C2H5N4O3PZn (P21/c): theory against experiment

Volume
- calculated, r2SCAN+rVV10: 10.78 Å³/atom
- measured: 11.30 Å³/atom (298 K, diffraction)